RuZn2Al6 (P-62m); HSE06; formation energy per atom: -0.2 eV atom⁻¹
HfZrTiN3 (P63mc); HISS; calculated band gap E_g: 0.0 eV
B4 magnesium selenide, +1.5% strain applied along the [11-20] axis; SevenNet-0+D3(BJ) (machine-learned potential); ΔE vs. the undeformed cell: 0.787 meV/atom; applied uniaxial stress (σ > 0 for tension): 0.661 GPa
YHBr2 (P63/mmc); G0W0+BSE; refractive index n at 589 nm with electron-hole interaction: 2.156
ZrNi2Ag3 (P6/mmm); r2SCAN; DOS within ~0.2 eV of E_F: 0.607 states/eV per atom
Ga4Se5S (Cm); r2SCAN; formation energy per atom: -0.7 eV atom⁻¹
BaAu2O2 (I41/amd); PBEsol; bulk modulus: 70 GPa
MgCdHgSe3 (Cm); PBEsol; bulk modulus: 50 GPa
VCr3Se5S (P1); MACE-MPA-0 (machine-learned potential); bulk modulus: 56 GPa
Ba2LaNbO6 (C2/m); PET-MAD-S 1.6 (machine-learned potential) (remark: without LO-TO splitting); highest Γ-point phonon frequency: 746 cm⁻¹
TeOF2 (Pca21); rVV10; cell volume per atom: 16 Å3/atom; vs experimental value: TeOF2 (P21): volume 15.07 Å³/atom (diffraction)
ZnInAlS4 (I-4); HSE06; average electron effective mass: 0.25 m_e